Benchmark for Ba2Eu2Cu2Ti2O11 (P4/mmm)

Volume. Measurements give 12.52 Å³/atom (diffraction). Calculations give 12.57 Å³/atom with r²SCAN+U and 12.51 Å³/atom with r2SCAN.